Calculations on SmCo4Sn6 [No. 121] with r2SCAN+rVV10 yield a density of 8.86 g/cm³, an energy above competing phases of 30 meV/atom and a states at Fermi level of 0.42 per eV per atom.

Calculations on the (010) surface of ScTi4N5 [Immm] with r2SCAN (remark: on (010), O next to Sc, H to N and Sc) yield a barrier to splitting adsorbed H2O in r2SCAN of 0.18 eV and a transition-state energy for splitting H2O in r2SCAN of -0.449 eV.

With r2SCAN, we obtain for an ordered Cd0.2Zn0.8S(10-10) slab [No. 186] a surface energy of 0.4 J/m².

Calculations on BaPd2Cd3 [No. 191] with r2SCAN+rVV10 yield a formation energy of -0.5 eV per atom.

Calculations on a RbNd2CuS4(130) slab [No. 63] with r2SCAN+rVV10 yield a surface energy of 0.6 J/m².

With r2SCAN, we obtain for SrW31 [Fm-3m] a density of 18.56 g/cm³, an energy above competing phases of 192 meV/atom, a cohesive energy of 7.58 eV/atom and a states at Fermi level of 0.46 per eV per atom.

Calculations on a La3Ag5Zn6(001) slab [No. 71] (slab: large) with r2SCAN yield an adsorption energy of H2O by r2SCAN of -0.84 eV, an adsorption energy of NH3 by r2SCAN of -0.88 eV and an adsorption energy of H2O less that of NH3 by r2SCAN of 0.041 eV.

With r2SCAN+U, we obtain for In11CrMo12O48 [Cmmm] (remark: the magnetic order is undecided) a largest atomic moment of 2.46 μB, a magnetisation of 0.20 T and a lead of parallel spins over the best other order of 0.0 meV per magnetic atom.

With r2SCAN, we obtain for LiBa3Ru2O9 [Cmcm] a shear modulus of 45 GPa and a Young's modulus of 115 GPa.

Calculations on chalcopyrite CuInS2 [I-42d] with HSE06 yield a theoretical least direct gap of 1.20 eV and a theoretical band gap with spin-orbit coupling of 1.19 eV. Measurements on it find a band gap of 1.53 eV (chalcopyrite, single crystal, 300 K, spectroscopic ellipsometry) and a band gap of 1.53 eV (chalcopyrite).

With HSE06, we obtain for K2MgZnF6 [P4/mmm] a theoretical least direct gap of 8.21 eV.

With r2SCAN, we obtain for Hf3TcIn2 [No. 123] a shear modulus of 52 GPa and a Young's modulus of 136 GPa.

Calculations on Ta5B6 [Cmmm] with PBEsol yield a shear modulus of 228 GPa and a Young's modulus of 548 GPa.

Calculations on Ag7Cd4ZnSi4S16 [P1] with r2SCANh yield a theoretical band gap of 0.0 eV.

Calculations on V5SiB2 [I4/mcm] with r2SCAN yield a density of 5.71 g/cm³, an energy above competing phases of -41 meV/atom, a cohesive energy of 5.81 eV/atom and a states at Fermi level of 0.42 per eV per atom.

With r2SCAN, we obtain for LiCu3W4O16 [No. 1] a formation energy of -1.9 eV per atom.